DFT results

Calculations on siderite (FeCO$_{3}$) in R-3c, No. 167 with revPBE+D3 (remark: D3 may have made this false) yield a static ε$_{r}$ of 11.7. In the lab, it shows a static permittivity of 6.78 (siderite, average value, mineral powder).
Calculations on Ba$_{2}$TiGe$_{2}$O$_{8}$ in Cmm2, No. 35 with HSE06+D3 yield a static ε$_{r}$ of 20.8.
With BLYP, we obtain for phenacite (Be$_{2}$SiO$_{4}$) a static ε$_{r}$ of 6.3. When Be2SiO4 (R-3) is measured, the static permittivity is 6.22.
Calculations on NiO in Fm-3m, No. 225 with r2SCAN+D3, with HSE06's ε∞ (remark: D3 may have made this false) yield a static ε$_{r}$ of 12.1. Experiment gives NiO (Fm-3m) a static permittivity of 11.9 (cubic).
With r2SCAN+D3, we obtain for BiSbTeSe$_{2}$ in R3m, No. 160 a static ε$_{r}$ of 77.0. Experiment gives BiSbTeSe2 (alloy, R-3m) a static permittivity of 200 (in the basal plane, Drude-Lorentz fit of far-infrared reflectivity).
With r2SCAN, we obtain for RTA (RbTiO(AsO$_{4}$)) a static ε$_{r}$ of 18.7.
With RPBE, we obtain for BaZnF$_{4}$ in Cmc2$_{1}$, No. 36 a static ε$_{r}$ of 15.9.
Calculations on CdCl2-type FeCl$_{2}$ with HSEsol yield a static ε$_{r}$ of 5.7.
With HSE06, we obtain for Ba$_{3}$MgTa$_{2}$O$_{9}$ in P-3m1, No. 164 a static ε$_{r}$ of 29.0. Measurements on it find a static permittivity of 24.6 (hexagonal perovskite).
Calculations on Ca$_{2}$AlTaO$_{6}$ in P2$_{1}$/c, No. 14 with HSE06 yield a static ε$_{r}$ of 21.8. In experiments on Ca(Al0.5Ta0.5)O3 (alloy, perovskite, P21/c), the static permittivity is 20 (ceramic, microwave frequency).
Calculations on ceria (CeO2) in Fm-3m with PBE yield a static ε$_{r}$ of 31.7. Measurements on it find a static permittivity of 26 (cubic).
With HSE06, we obtain for KF in Fm-3m, No. 225 a static ε$_{r}$ of 6.0. Experimentally, KF (Fm-3m) has a static permittivity of 5.3 (single crystal, 293 K, at 1 kHz).
With PBE0, we obtain for La$_{2}$Ti$_{2}$O$_{7}$ in P2$_{1}$, No. 4 a static ε$_{r}$ of 55.5. In the lab, La2Ti2O7 (P21) shows a static permittivity of 50 (ceramic).
With PBE, we obtain for columbite CoNb$_{2}$O$_{6}$ a static ε$_{r}$ of 31.2. When it is measured, the static permittivity is 33 (298 K, component 33, at 5-500 kHz).
Calculations on BaHo$_{2}$ZnO$_{5}$ in Pnma, No. 62 with revPBE+D3 yield a static ε$_{r}$ of 20.5. Experiment gives it a static permittivity of 17.2 (ceramic, at 9.8 GHz).
Calculations on BaCuB$_{2}$O$_{5}$ in C2, No. 5 with HSE06+D3 yield a static ε$_{r}$ of 7.5. In the lab, it shows a static permittivity of 7.3 (ceramic, microwave frequency).
Calculations on brucite Mg(OH)2 in P-3m1 with r2SCAN+rVV10 yield a static ε$_{r}$ of 7.5. When Mg(OH)2 (P-3m1) is measured, the static permittivity is 8.9 (brucite).
With r2SCAN+rVV10, we obtain for CdTe a static ε$_{r}$ of 10.4. When it is measured, the static permittivity is 10.6 (297 K, from infrared measurement).
Calculations on layered perovskite Sr$_{2}$Nb$_{2}$O$_{7}$ in Cmc2$_{1}$, No. 36 with HSEsol yield a static ε$_{r}$ of 48.7. In the lab, it shows a static permittivity of 42 (at 100 kHz).
With r2SCANh, we obtain for orthorhombic CsPbBr$_{3}$ in Pnma, No. 62 a static ε$_{r}$ of 23.2. When it is measured, the static permittivity is 20.5 (MHz dielectric measurement).
Calculations on monoclinic NiWO$_{4}$ with revPBE yield a static ε$_{r}$ of 20.8. In the lab, it shows a static permittivity of 19.7 (298 K, epsilon33 component, 5-500 kHz).
With HSE06+D3, we obtain for cubic Sc$_{2}$O$_{3}$ a static ε$_{r}$ of 13.8. Experiment gives it a static permittivity of 14 (bixbyite).
Calculations on zinc-blende InP in F-43m with PBE yield a static ε$_{r}$ of 15.1. Experimentally, it has a static permittivity of 12.4 (zincblende, 298 K).
With PBEsol, we obtain for pyrite FeS$_{2}$ a static ε$_{r}$ of 28.0. In the lab, it shows a static permittivity of 24.11.
With B3LYP, we obtain for MnNb2O6 in Pbcn a static ε$_{r}$ of 24.7. As measured, it has a static permittivity of 20.9 (ceramic, at 6.8 GHz).
With RPBE, we obtain for beta-GaS (remark: it relaxed far from the starting structure) a static ε$_{r}$ of 6.9. In experiments on GaS (P63/mmc), the static permittivity is 8.63 (average over crystal directions).
With BLYP, we obtain for rutile SnO$_{2}$ a static ε$_{r}$ of 13.5. In the lab, SnO2 (P42/mnm) shows a static permittivity of 13 (cassiterite, natural mineral, dielectric-liquid separation method).
With PBE+D3, we obtain for BaTm$_{2}$CuO$_{5}$ in Pnma, No. 62 a static ε$_{r}$ of 20.1. Experimentally, BaTm2CuO5 (Pnma) has a static permittivity of 12.8 (ceramic, microwave frequency).
Calculations on α-Al$_{2}$O$_{3}$ with r2SCAN+rVV10 yield a static ε$_{r}$ of 9.8. Experimentally, Al2O3 (R-3c) has a static permittivity of 10 (corundum, microwave ceramic).
With revPBE, we obtain for tetragonal MgF$_{2}$ a static ε$_{r}$ of 5.9. Experimentally, it has a static permittivity of 5 (bulk value).
Calculations on GaP with RPBE yield a static ε$_{r}$ of 13.0. When it is measured, the static permittivity is 11.1 (zincblende, 300 K).
With PBEsol, we obtain for 8H hexagonal perovskite LiBa$_{4}$Ta$_{3}$O$_{12}$ a static ε$_{r}$ of 40.0. When LiBa4Ta3O12 (8H) is measured, the static permittivity is 28 (polycrystal, 298 K).